DFT results

Within PBEsol, SnGeSi10 [#8] (+2.4% equibiaxial strain in (001)) is found to have a mean atomic volume of 22 A^3/atom.

TaVO5 [#107] was studied in PBE, where its mean atomic volume equals 17 A^3/atom. As measured, TaVO5 (Pnma) has a volume of 16.19 Å³/atom (diffraction).

Within PBE, CuBeP [#129] is found to have a mean atomic volume of 12 A^3/atom.

Within revPBE, Ge3Si3C2 [#160] is found to have a mean atomic volume of 17 A^3/atom.

Ga7PAs6 [R3m] (-3.6% biaxial strain in the (0001) plane) was studied in PET-MAD-S 1.6 (machine-learned potential), where its mean atomic volume equals 21 A^3/atom.

Within PBEsol, body-centered cubic Ag is found to have a mean atomic volume of 17 A^3/atom. Experiment gives Ag (Fm-3m) a volume of 17.06 Å³/atom (diffraction).

Within PBE+D3(BJ), trigonal Se is found to have a mean atomic volume of 24 A^3/atom. In the lab, Se (P3221) shows a volume of 26.10 Å³/atom (diffraction).

Within PET-OMat-S (machine-learned potential), FeF2 [P42/mnm] is found to have a mean atomic volume of 13 A^3/atom. Measurements on it find a volume of 12.17 Å³/atom (diffraction).

Within optB86b-vdW, cristobalite-type BAsO4 (+1.5% equibiaxial strain in (001)) is found to have a mean atomic volume of 12 A^3/atom. When unstrained BAsO4 (I-4) is measured, the volume is 11.26 Å³/atom (diffraction).

Within SevenNet-l3i5 (machine-learned potential), Zn2SSe [#115] is found to have a mean atomic volume of 22 A^3/atom.

Within PBEsol, Hf2Ta3V2C7 [#160] (+1.2% equibiaxial strain in (0001)) is found to have a mean atomic volume of 11 A^3/atom.

Sb2As2Se3Te3 [#6] (uniaxial [100] strain of -1.2%) was studied in PBE+D3(BJ), where its mean atomic volume equals 28 A^3/atom.